DFT results

SnGe<sub>4</sub>C (space group No. 156), antimony-on-tin substitution, sublattice concentration 1/4 by MS2 (remark: doubtful: it includes the strain energy of another functional's geometry) -> substitution energy 0.2 eV
Ge<sub>2</sub>Si<sub>3</sub> (space group No. 160), neutral missing silicon atom (site 5 of 6), supercell of 40 atoms, under silicon-rich conditions by PBE -> formation energy 2.2 eV
Sc<sub>2</sub>ZrN<sub>3</sub> (space group No. 71) by PBEsol -> volume 11 Å³ per atom
CaCdBr4 (space group P2/m), sheet, 2 layers by r2SCAN+D3(BJ)-ATM -> cleavage energy 0.2 J/m²
BiSbSeTe2 (space group C2/m), sheet, 1 layer by LDA -> ionization potential 5.4 eV
SnHfO<sub>4</sub> (space group No. 65), (010) surface, 6.8 Å thick by PBEsol -> ionization potential 7.6 eV
In2Ga2PAs3 (space group Cm), (010) surface, 8.2 Å film by PET-MAD-S 1.6 (machine-learned potential) -> surface energy 0.6 J/m²
YGaSe3 (space group P3m1), neutral Y vacancy, 35-atom cell, from the pure elements by PBE+D3(BJ) -> formation energy 7.7 eV
Al<sub>2</sub>Hf<sub>4</sub>CN (space group No. 164), (11-20) surface, 6.4 Å thick by PBEsol -> surface energy 2.3 J/m²
GaAuO<sub>2</sub> (space group No. 194) by PBE -> density of states within about 0.4 eV of the Fermi level 0.065 states/eV per atom
In<sub>2</sub>Sc<sub>2</sub>YN<sub>5</sub> (space group No. 160), neutral missing nitrogen atom (next to 6 Sc), 30-atom cell, μ<sub>i</sub> = μ<sub>i</sub>(pure element) by PBE -> formation energy 3.4 eV
Sb<sub>4</sub>Se<sub>3</sub>Te<sub>3</sub> (space group No. 6) by r2SCAN+D3(BJ) (remark: doubtful: it includes the strain energy of another functional's geometry) -> formation energy -0.2 eV per atom
MgSb<sub>2</sub> (space group No. 11), (010) surface, 8.1 Å thick by PBEsol -> ionization potential 4.5 eV
hcp Cd (space group P63/mmc), Pb substituting for Cd, under +2% of biaxial strain in the (0001) plane, 1 in 36 by PBEsol -> density of states within about 0.4 eV of the Fermi level 0.386 states/eV per atom
MnSO4 (space group Cmcm) by PBE -> largest spin moment on one atom 4.544 μB [observed: ordered moment = 4.8 μB (for Mn, 4.2 K, neutron powder diffraction)]
HAlO2 (space group Pa-3), N substituting for O, 1 in 16 by r²SCAN -> substitution energy 5.3 eV
2H-WSSe, freestanding sheet, 3 ML by rev-vdW-DF2 (remark: doubtful) -> ionization potential 5.9 eV
Au<sub>3</sub>Rb<sub>2</sub>KSb<sub>2</sub> (space group No. 166) by PET-MAD-S 1.6 (machine-learned potential) -> volume 33 Å³ per atom
WGeSi (space group No. 38) by SevenNet-0 (machine-learned potential) -> bulk modulus 173 GPa
AlScLa<sub>2</sub>O<sub>6</sub> (space group No. 148) by MACE-MPA-0+D3(BJ) (machine-learned potential) -> volume 12 Å³ per atom
Co (space group Fm-3m) by PBEsol -> net magnetic moment 1.6 μB per atom [observed: saturation moment per atom = 1.8 μB (fcc)]
MoWS<sub>3</sub>Se (space group No. 156), neutral selenium antisite on the molybdenum site, 24-atom cell, μ<sub>i</sub> = μ<sub>i</sub>(pure element) by PBE+D3(BJ) -> formation energy 5.9 eV
cobalt disilicide (CoSi<sub>2</sub>), slab model of the (111) surface, t ≈ 9 Å, outermost Si atoms replaced with W by PBEsol -> net magnetic moment 0.2 μB per atom
ZrHf<sub>4</sub>Se<sub>10</sub> (space group No. 12), freestanding sheet, number of layers: 1 by r2SCAN+D3(BJ) -> ionization potential 5.9 eV
wurtzite gallium(III) arsenide (space group No. 186), (10-10) surface, 13.8 Å thick by rSCAN -> electron affinity 4.0 eV [observed: GaAs (cubic, F-43m): electron affinity = 4.07 eV]
chalcopyrite CuAlSe2 (space group I-42d) by r2SCAN0 -> calculated smallest direct gap 3.086 eV [observed: band gap = 2.71 eV (chalcopyrite)]
NbW3Ti2C6 (space group C2/m) by PBEsol -> lowest optical phonon at the zone centre (negative if imaginary) 101.9 cm⁻¹
akimotoite (magnesium metasilicate) (space group No. 148), neutral missing oxygen atom, 40-atom cell, μ<sub>i</sub> = μ<sub>i</sub>(pure element) by r²SCAN -> formation energy 7.0 eV
SnPbSb<sub>2</sub> (space group No. 160), (11-20) surface, 4.1 Å thick by PET-MAD-S 1.6 (machine-learned potential) -> surface energy 0.2 J/m²
CdMgTe2 (space group P3m1), I substituting for Te (next to 3 Cd and 1 Mg), under +1.6% of biaxial strain in the (0001) plane, 1 in 18 by PBEsol -> calculated widest gap near the Fermi level 1.188 eV, calculated gap between filled and empty levels 0.000 eV
Os<sub>4</sub>ScLu (space group No. 186) by PBEsol -> density of states within about 0.4 eV of the Fermi level 0.900 states/eV per atom, energy of mixing from LuOs2 and ScOs2 in the P63/mmc structure 2.071 meV/atom
GeSi<sub>5</sub>N<sub>8</sub> (space group No. 6), neutral native germanium interstitial, 28 atoms per supercell by GFN1-xTB (tight binding) (remark: doubtful) -> calculated widest gap near the Fermi level 1.046 eV, calculated gap between filled and empty levels 1.012 eV